Computed values

formula & symmetry & case & functional & volume [Å³/atom] & lab value \\
\hline
Sr4Ga2C & I41/amd & - & r2SCAN meta-GGA & 30.3 & - \\
vanadium tetraphosphide & C2/c & - & DFT (PBEsol) & 15.3 & - \\
famatinite Cu3SbS4 & - & -0.8% uniaxial strain along [110] & DFT (PBEsol) & 18.9 & unstrained Cu3SbS4 (I-42m): volume = 19.49 Å³/atom (diffraction) \\
Sn4SiCGe4 & P1 & +0.5% biaxial strain in the (001) plane & DFT (PBEsol) & 23.9 & - \\